Simulation summary

With DFT-LDA, we obtain for H2O in P42nm, No. 102 (+1.2% uniaxial strain parallel to [001]) a volume of 5.3 Å³ per atom. Experiment gives unstrained H2O (R-3) a volume of 8.45 Å³/atom (diffraction).
Calculations on ordered K0.8Na0.2Cl in I4/m, No. 87 with DFT (PBE) yield a volume of 30.4 Å³ per atom.
Calculations on ZrCr2N3 in I4/mmm, No. 139 with PET-OMat-S (machine-learned potential) (remark: not the ground state) yield a volume of 10.3 Å³ per atom.
Calculations on Cd3PbSe4 in Amm2, No. 38 with AM05 yield a volume of 31.4 Å³ per atom.